Simulation summary

Compound, Symmetry, Case, Theory, Remark, Result, experimental value
Ca4ZnCd3Si4, #44, -, optB88-vdW, doubtful: it includes the strain energy of another functional's geometry, CaZnSi–CaCdSi mixing energy (P63/mmc endmembers as reference) 8.628 meV/atom, -
LiScIrAs, #216, -, DFT (PBEsol), -, bulk modulus K 132 GPa, -
IrPdCuGa, #216, "(001)-plane biaxial strain: +2%, cell clamped out of plane", HSEsol+SOC, -, calculated electronic band gap 0.00 eV, -
MgGeS2, #166, -, DFT (PBEsol), -, hole effective mass (harmonic mean over directions) 0.770 m₀; G_VRH 45.50 GPa; polycrystalline Young's modulus (Hill) 113.5 GPa; C11 135.1 GPa; C12 42.32 GPa, -
GaAl3P3N, Amm2, -, BEEF-vdW, -, G_VRH 26.76 GPa; polycrystalline Young's modulus (Hill) 72.82 GPa; Poisson's ratio (Voigt–Reuss–Hill average) 0.361; empirical Vickers hardness estimate 4.041 GPa; aggregate compressional wave velocity V_P 6.479 km s⁻¹; shear sound speed (polycrystalline) 3.025 km s⁻¹, -
ordered Ga0.6In0.4Bi, #119, "(100)-plane biaxial strain: +2.4%, cell clamped out of plane", r2SCAN meta-GGA, -, calculated electronic band gap 0.00 eV, -
SnZr2S3Se3, #156, -, vdW-DF3-opt2, -, mean atomic volume 24.0 Å³ per atom, -
HP3-SiS2, -, -, MS2, -, mean atomic volume 22.5 Å³ per atom, volume = 21.34 Å³/atom (diffraction)